Simulation summary

gray tin (tin)
functional: DFT-PBE
Poisson's ratio (Hill average): 0.247
Vickers hardness (empirical estimate): 3.133 GPa
longitudinal speed of sound in a polycrystal: 3.422 km/s
transverse speed of sound in a polycrystal: 1.983 km/s
elastic Debye temperature: 196.0 K
experiment: Debye temperature 210 K (gray); Sn (I41/amd): Poisson's ratio 0.36, Vickers hardness 5 kgf/mm² (typical value), longitudinal speed of sound 3.32 km/s (298 K), transverse speed of sound 1.67 km/s (polycrystal, 295 K)

rock-salt aluminum nitride
functional: r2SCAN+SOC
Poisson's ratio (Hill average): 0.162
longitudinal speed of sound in a polycrystal: 12.06 km/s
transverse speed of sound in a polycrystal: 7.659 km/s
elastic Debye temperature: 1243 K
experiment: AlN (P63mc): Poisson's ratio 0.24 (ceramic, substrate material), longitudinal speed of sound 10.72 km/s (ceramic, hot pressed, 2 um grains, 1% voids), transverse speed of sound 6360 m/s, Debye temperature 1150 K (298 K)

CsLiCrO4 (cesium lithium chromate) (No. 216)
functional: DFT-r2SCAN
Poisson's ratio (Hill average): 0.333
longitudinal speed of sound in a polycrystal: 4.295 km/s
transverse speed of sound in a polycrystal: 2.147 km/s
elastic Debye temperature: 268.4 K

ordered Ge0.5Si0.5O2 (No. 216)
functional: DFT (LDA)
Poisson's ratio (Hill average): 0.355
longitudinal speed of sound in a polycrystal: 8.751 km/s
transverse speed of sound in a polycrystal: 4.148 km/s
elastic Debye temperature: 527.7 K

vacancy-ordered double perovskite WRb2Cl6
functional: DFT-PBEsol
Poisson's ratio (Hill average): 0.278
longitudinal speed of sound in a polycrystal: 2.497 km/s
transverse speed of sound in a polycrystal: 1.385 km/s
elastic Debye temperature: 154.0 K

pyrite-type platinum diphosphide (No. 205)
functional: DFT-r2SCAN
Poisson's ratio (Hill average): 0.221
longitudinal speed of sound in a polycrystal: 6.369 km/s
transverse speed of sound in a polycrystal: 3.813 km/s
elastic Debye temperature: 502.6 K

Ga3Y (No. 221)
functional: DFT-PBEsol
Poisson's ratio (Hill average): 0.255
longitudinal speed of sound in a polycrystal: 4.540 km/s
transverse speed of sound in a polycrystal: 2.602 km/s
elastic Debye temperature: 324.6 K

In3La (No. 221)
functional: vdW-DF-cx
Poisson's ratio (Hill average): 0.262
longitudinal speed of sound in a polycrystal: 3.637 km/s
transverse speed of sound in a polycrystal: 2.065 km/s
elastic Debye temperature: 230.0 K
experiment: Debye temperature 194 K (calorimetric, specific heat at 1.5-4.2 K)

L12 ZnPt3 (No. 221)
functional: DFT (LDA)
Poisson's ratio (Hill average): 0.354
longitudinal speed of sound in a polycrystal: 4.473 km/s
transverse speed of sound in a polycrystal: 2.126 km/s
elastic Debye temperature: 293.1 K

zinc-blende gallium antimonide
functional: r2SCAN+D4
Poisson's ratio (Hill average): 0.254
Vickers hardness (empirical estimate): 4.808 GPa
longitudinal speed of sound in a polycrystal: 4.160 km/s
transverse speed of sound in a polycrystal: 2.389 km/s
elastic Debye temperature: 258.6 K
experiment: Poisson's ratio 0.248 (isotropic average of measured elastic constants), Knoop hardness 450 kgf/mm² (300 K), longitudinal speed of sound 4.26 km/s (298 K), transverse speed of sound 2.52 km/s, Debye temperature 265 K

zinc-blende boron phosphide (No. 216)
functional: DFT-PBE
Poisson's ratio (Hill average): 0.122
Vickers hardness (empirical estimate): 24.52 GPa
longitudinal speed of sound in a polycrystal: 11.30 km/s
transverse speed of sound in a polycrystal: 7.416 km/s
elastic Debye temperature: 1064 K
experiment: Poisson's ratio 0.19, Knoop hardness 3200 kgf/mm², or 31.38 GPa (sphalerite), Debye temperature 985 K

cubic perovskite cesium manganese fluoride
functional: PBE+U
remark: not the ground state
Poisson's ratio (Hill average): 0.286
longitudinal speed of sound in a polycrystal: 4.528 km/s
transverse speed of sound in a polycrystal: 2.480 km/s
elastic Debye temperature: 320.1 K

ordered Mg0.75Hg0.25 (No. 221), at the lattice parameters of Mg3In
functional: DFT-PBEsol
Poisson's ratio (Hill average): 0.308
longitudinal speed of sound in a polycrystal: 3.240 km/s
transverse speed of sound in a polycrystal: 1.706 km/s
elastic Debye temperature: 202.5 K

SnRb4S4 (No. 215)
functional: DFT (LDA)
Poisson's ratio (Hill average): 0.331
longitudinal speed of sound in a polycrystal: 3.361 km/s
transverse speed of sound in a polycrystal: 1.690 km/s
elastic Debye temperature: 179.7 K

Tl2TeCl6 (No. 225)
functional: DFT (LDA)
Poisson's ratio (Hill average): 0.332
longitudinal speed of sound in a polycrystal: 2.825 km/s
transverse speed of sound in a polycrystal: 1.416 km/s
elastic Debye temperature: 160.8 K

ZnO (zinc oxide) (No. 166), at the lattice parameters of NiO
functional: DFT-PBE
Poisson's ratio (Hill average): 0.347
longitudinal speed of sound in a polycrystal: 7.163 km/s
transverse speed of sound in a polycrystal: 3.465 km/s
elastic Debye temperature: 553.2 K
experiment: unstrained ZnO (P63mc): Poisson's ratio 0.358 (single crystal), longitudinal speed of sound 6350 m/s, transverse speed of sound 3 km/s, Debye temperature 416 K

ordered Zn0.25Cd0.75Te (No. 215)
functional: PBEsol+D3(BJ)
Poisson's ratio (Hill average): 0.353
longitudinal speed of sound in a polycrystal: 3.401 km/s
transverse speed of sound in a polycrystal: 1.620 km/s
elastic Debye temperature: 172.6 K

HfNF (F-43m)
functional: DFT-PBEsol
Poisson's ratio (Hill average): 0.322
longitudinal speed of sound in a polycrystal: 5.765 km/s
transverse speed of sound in a polycrystal: 2.953 km/s
elastic Debye temperature: 440.2 K

Rb2HfCl6 (Fm-3m), on the lattice of Cs2HfCl6
functional: DFT-PBEsol
Poisson's ratio (Hill average): 0.249
longitudinal speed of sound in a polycrystal: 2.340 km/s
transverse speed of sound in a polycrystal: 1.353 km/s
elastic Debye temperature: 143.8 K

perovskite barium stannate
functional: DFT-PBEsol
Poisson's ratio (Hill average): 0.234
longitudinal speed of sound in a polycrystal: 6.274 km/s
transverse speed of sound in a polycrystal: 3.696 km/s
elastic Debye temperature: 505.7 K
experiment: Poisson's ratio 0.22 (cubic, ceramic), longitudinal speed of sound 6150 m/s (cubic, single crystal, 298 K), transverse speed of sound 3.81 km/s (at 95% of the theoretical density, at room temperature, by ultrasonic pulse-echo, on a sintered polycrystal), Debye temperature 522 K (ceramic, from elastic constants, 95% dense, ultrasonic pulse-echo)

cubic perovskite strontium titanate, under 4.5 GPa pressure
functional: rVV10
Poisson's ratio (Hill average): 0.247
longitudinal speed of sound in a polycrystal: 8.305 km/s
transverse speed of sound in a polycrystal: 4.813 km/s
elastic Debye temperature: 695.0 K
experiment: SrTiO3 (Pm-3m): Debye temperature 515 K (from heat capacity below 9 K, on a single crystal); SrTiO3 (Pm-3m) at ambient pressure: Poisson's ratio 0.23; SrTiO3 (perovskite, Pm-3m): transverse speed of sound 4.77 km/s (isotropic aggregate value); SrTiO3 (perovskite, cubic, Pm-3m) at ambient pressure: longitudinal speed of sound 8.029 km/s (298 K, Hill average of single-crystal constants, ultrasonic pulse)

double perovskite cesium sodium indium chloride
functional: DFT-PBE
Poisson's ratio (Hill average): 0.267
longitudinal speed of sound in a polycrystal: 3.107 km/s
transverse speed of sound in a polycrystal: 1.753 km/s
elastic Debye temperature: 184.8 K

rock-salt magnesium selenide (No. 225)
functional: PBE+SOC
Poisson's ratio (Hill average): 0.222
longitudinal speed of sound in a polycrystal: 5.326 km/s
transverse speed of sound in a polycrystal: 3.183 km/s
elastic Debye temperature: 381.0 K

MgCu2-type Rh2Ba
functional: DFT-PBEsol
Poisson's ratio (Hill average): 0.367
longitudinal speed of sound in a polycrystal: 4.041 km/s
transverse speed of sound in a polycrystal: 1.850 km/s
elastic Debye temperature: 230.7 K
experiment: Debye temperature 178 K (calorimetric, T³ term of the low-temperature heat capacity)

cubic calcium stannate
functional: DFT-PBE
Poisson's ratio (Hill average): 0.265
longitudinal speed of sound in a polycrystal: 7.139 km/s
transverse speed of sound in a polycrystal: 4.034 km/s
elastic Debye temperature: 562.2 K
experiment: CaSnO3 (orthorhombic, Pnma): longitudinal speed of sound 6.97 km/s (polycrystal); CaSnO3 (perovskite structure, Pnma): transverse speed of sound 3.87 km/s (polycrystal)

Cu2O (cuprous oxide) (No. 224)
functional: revPBE
Poisson's ratio (Hill average): 0.480
longitudinal speed of sound in a polycrystal: 4.252 km/s
transverse speed of sound in a polycrystal: 0.837 km/s
elastic Debye temperature: 119.0 K
experiment: Poisson's ratio 0.455 (Cu2O type, Hill average from single-crystal elastic constants, ultrasonic pulse), longitudinal speed of sound 4.5 km/s (single crystal), Debye temperature 188 K (cuprite, 298 K)

TiO (titanium monoxide) (No. 221)
functional: r2SCAN+rVV10
Poisson's ratio (Hill average): 0.429
longitudinal speed of sound in a polycrystal: 7.558 km/s
transverse speed of sound in a polycrystal: 2.659 km/s
elastic Debye temperature: 403.2 K
experiment: TiO (phase not stated): Debye temperature 410 K

ordered Sc0.75In0.25N (No. 221)
functional: DFT-PBE
Poisson's ratio (Hill average): 0.219
longitudinal speed of sound in a polycrystal: 8.241 km/s
transverse speed of sound in a polycrystal: 4.942 km/s
elastic Debye temperature: 713.3 K

germanium-I
functional: DFT-PBE
Poisson's ratio (Hill average): 0.205
Vickers hardness (empirical estimate): 6.648 GPa
longitudinal speed of sound in a polycrystal: 4.858 km/s
transverse speed of sound in a polycrystal: 2.959 km/s
elastic Debye temperature: 337.4 K
experiment: Poisson's ratio 0.27 (298 K), microindentation hardness 7.644 GPa, longitudinal speed of sound 5.41 km/s, transverse speed of sound 3.1 km/s (293 K), Debye temperature 374 K (compiled low-temperature limit)

Sc3BPb (Pm-3m)
functional: DFT-PBE
Poisson's ratio (Hill average): 0.174
longitudinal speed of sound in a polycrystal: 5.420 km/s
transverse speed of sound in a polycrystal: 3.406 km/s
elastic Debye temperature: 407.4 K

NbTi3N4 (No. 221)
functional: WC
Poisson's ratio (Hill average): 0.227
longitudinal speed of sound in a polycrystal: 9.597 km/s
transverse speed of sound in a polycrystal: 5.701 km/s
elastic Debye temperature: 879.4 K

rock-salt PbTe (Fm-3m)
functional: DFT (LDA)
Poisson's ratio (Hill average): 0.255
longitudinal speed of sound in a polycrystal: 3.293 km/s
transverse speed of sound in a polycrystal: 1.888 km/s
elastic Debye temperature: 195.4 K
experiment: Poisson's ratio 0.28 (300 K, ultrasonic pulse-echo), longitudinal speed of sound 2910 m/s (rock-salt, ultrasonic), transverse speed of sound 1610 m/s (rock-salt, ultrasonic), Debye temperature 129 K (from fit of thermal expansion V(T), neutron powder diffraction)